Simulation summary

| compound | symmetry | system | functional | calculated band gap [eV] | experiment |
|---|---|---|---|---|---|
| SnZrSe3 | R3m | on the lattice of SnZrS3 | DFT-PBEsol | 0.00 | unstrained SnZrSe3 (orthorhombic needle-like phase, Pnma): band gap 1.0 eV (single crystal, 300 K, spectroscopic ellipsometry) |
| W2Mn3Si | P63/mmc | -2.4% uniaxial strain along [0001] | DFT-PBEsol | 0.00 | - |
| WMoS4 | - | freestanding sheet, uniaxially strained by +1.5% along a shortest lattice vector | DFT-PBEsol | 1.75 | - |
| rhombohedral cadmium metastannate | - | - | DFT (LDA) | 0.95 | band gap 3.07 eV (ilmenite) |
| Sn3HfO8 | C2/m | - | PBE0@PBE | 4.09 | - |
| HfV2C3 | No. 12 | at the lattice parameters of HfTa2C3 | DFT-PBEsol | 0.00 | - |
| gamma-germanium nitride | - | - | HSE06@PBE | 3.35 | - |
| Sn4SSe3 | No. 9 | - | rVV10 | 0.00 | Sn4SSe3 (alloy, Pnma): band gap 0.94 eV (300 K) |
| SnZnO2 | P4mm | - | DFT (LDA) | 1.43 | - |
| alpha-quartz silica | No. 154 | biaxially strained by +3.6% in the (0001) plane, cell otherwise fixed | HSE06@PBE | 7.44 | unstrained SiO2 (quartz, P3121): band gap 9.0 eV (approximate) |
| In2AlSbAs2 | No. 156 | biaxially strained by -0.8% in the (0001) plane | DFT-PBE | 0.00 | - |
| Zn3Al2SnO8 | No. 8 | at the lattice parameters of Cd3Al2SnO8 | HSE03 | 2.66 | - |
| MoSe2 (molybdenum diselenide) | - | freestanding sheet | PBE0@PBE | 2.84 | - |
| Lu5Sn3 | P63/mcm | - | AM05 | 0.00 | - |
| SrPbTi2O6 | No. 121 | at the lattice parameters of SrCaTi2O6 | DFT (LDA) | 1.76 | Pb0.5Sr0.5TiO3 (alloy): optical gap 3.55 eV (film) |
| Ba2HgAl2O6 | No. 166 | - | HSE06@PBE | 2.53 | - |
| SrZrO3 (SZO) | No. 62 | - | DFT-PBEsol | 3.75 | - |
| AgNiCu2Al4 | Pmmm | - | DFT-PBE | 0.00 | - |
| TiW | Cmmm | +1.5% uniaxial strain along [010] | DFT-PBE | 0.00 | - |
| Fe3Co2Pd5 | C2/m | - | WC | 0.00 | - |
| Pb2HfSnO6 | P4/mmm | at 5 GPa | DFT-PBE | 2.48 | - |
| TiWO5 | No. 31 | biaxially strained by -0.5% in the (001) plane | HSEsol | 2.30 | - |
| Os4GeSi3 | R3 | +3% biaxial strain in the (11-20) plane, other dimensions held | HSE06@PBE | 0.84 | - |
| Sr2HfZrO6 | No. 99 | - | DFT-PBEsol | 3.48 | - |
| Si2GeO6 | C222 | +2.4% biaxial strain in the (100) plane, other dimensions held | HSE06@PBE | 5.97 | - |
| Mg3CTe | No. 221 | biaxially strained by +1.6% in the (001) plane | PBE0@PBE | 1.97 | - |
| rhombohedral KNbO3 | R3m | started as R3c | DFT (LDA) | 2.31 | - |
| wurtzite magnesium telluride | - | P = 1.5 GPa | GW (G0W0 from LDA) | 3.61 | MgTe (β, wurtzite, P63mc) at ambient pressure: band gap 3.49 eV (direct) |
| K2TaNbO6 | No. 123 | +1.5% [110]/[001] shear strain | DFT-PBEsol | 1.58 | unstrained KTa0.5Nb0.5O3 (alloy): band gap 3.6 eV |
| SnSb2Te4 | - | freestanding sheet, biaxial strain ε∥ = +1.5% | HSE06@PBE | 0.73 | - |
| Mg3Ir | No. 194 | - | DFT-PBEsol | 0.00 | - |
| W4SeTe7 | No. 156 | biaxially strained by +2% in the (0001) plane | HSE06@PBE | 0.79 | - |